Co3FeSi2 (space group #12), at 5 GPa by HSE06 (remark: doubtful) => V/N 10.7 Å³ per atom
BiF6V (space group #225) by r2SCAN => V/N 18.5 Å³ per atom
MoRu2Ti (space group #123), -0.8% biaxial strain in the (100) plane by PBEsol => V/N 14.1 Å³ per atom
Co6FePt7 (space group #12), +3% biaxial strain in the (001) plane by PET-OMat-S (machine-learned potential) => V/N 14.0 Å³ per atom
CoFe2 (space group Cmcm) by PBEsol (remark: doubtful) => V/N 10.2 Å³ per atom
HfSe2Te2Zr (space group #10), +3% uniaxial strain along [100] by r2SCAN+rVV10 => V/N 29.1 Å³ per atom
AuAlSiSe4 (space group I-4) by HISS => V/N 24.0 Å³ per atom
La3Ru2Si3 (space group #12) by PBEsol => V/N 22.1 Å³ per atom
WZr8 (space group #139), -0.5% biaxial strain in the (001) plane by PET-MAD-S 1.6 (machine-learned potential) => V/N 22.3 Å³ per atom
As4SSc6Se (space group #5) by PET-MAD-S 1.6 (machine-learned potential) => V/N 20.0 Å³ per atom
HfS2Se2V (space group #12) by rev-vdW-DF2 => V/N 20.8 Å³ per atom
ZrTiTa2N4 (space group Pmm2), +2% biaxial strain in the (001) plane by r2SCAN => V/N 11.0 Å³ per atom
Nb2Ti (space group #63) by r2SCAN => V/N 17.7 Å³ per atom
marcasite FeS2 (space group #58), +2.4% uniaxial strain along [010] by PET-OMAD-S+D3(BJ) (machine-learned potential) => V/N 12.9 Å³ per atom; vs observed: unstrained FeS2 (Pnnm): volume 13.61 Å³/atom (diffraction)
Al3IrMn2 (space group #123) by PBEsol => V/N 12.7 Å³ per atom
CsRbPb2Br6 (space group P4/mmm) by HSE06 => V/N 42.1 Å³ per atom
Cr2CuS4 (space group #141), +2% biaxial strain in the (001) plane by PBEsol => V/N 16.5 Å³ per atom; vs observed: unstrained Cr2CuS4 (Fd-3m): volume 16.86 Å³/atom (diffraction)
Mo3Nb2W4 (space group #164) by PBEsol => V/N 15.9 Å³ per atom
AlAsB5P5 (space group #156), +1.5% uniaxial strain along [11-20] by PBEsol => V/N 13.3 Å³ per atom
L12 Ni3Sn (space group #221), -1% biaxial strain in the (001) plane by SevenNet-l3i5 (machine-learned potential) => V/N 12.8 Å³ per atom; vs observed: unstrained Ni3Sn (Pm-3m): volume 13.03 Å³/atom (diffraction)
BiF3 (space group #194), at 5 GPa by PET-OMAD-S (machine-learned potential) => V/N 12.3 Å³ per atom; vs observed: BiF3 (Fm-3m) at ambient pressure: volume 12.10 Å³/atom (295 K, diffraction)
CInMoTi (space group #186) by PET-OMat-S (machine-learned potential) => V/N 14.8 Å³ per atom
AlFO4Sr3 (space group #140) by SevenNet-l3i5 (machine-learned potential) => V/N 14.6 Å³ per atom
Ag2MnO6S (space group #146) by SevenNet-0+D3(BJ) (machine-learned potential) => V/N 11.4 Å³ per atom
MgNi5Sn (space group P4/mmm) by PBEsol => V/N 13.2 Å³ per atom
Kr (space group #225) by rVV10 => V/N 42.3 Å³ per atom
rock-salt CoO (space group #225), -0.8% biaxial strain in the (110) plane by SOGGA (remark: not the ground state) => V/N 9.0 Å³ per atom; vs observed: unstrained CoO (Fm-3m): volume 9.65 Å³/atom (diffraction)
S3Se2TeZr3 (space group #8) by r2SCAN+D3(BJ) => V/N 25.4 Å³ per atom
K4Ca4AsP3 (space group Amm2) by r2SCAN => V/N 31.9 Å³ per atom
NbO9Sr3TaZn (space group #156) by HSE06 => V/N 13.0 Å³ per atom
AsTeU (space group #139) by SevenNet-l3i5 (machine-learned potential) => V/N 24.9 Å³ per atom; vs observed: volume 24.74 Å³/atom (diffraction)
Nb3Al2Mo4 (space group P-3m1), -1.5% uniaxial strain along [1-100] by r2SCAN => V/N 16.3 Å³ per atom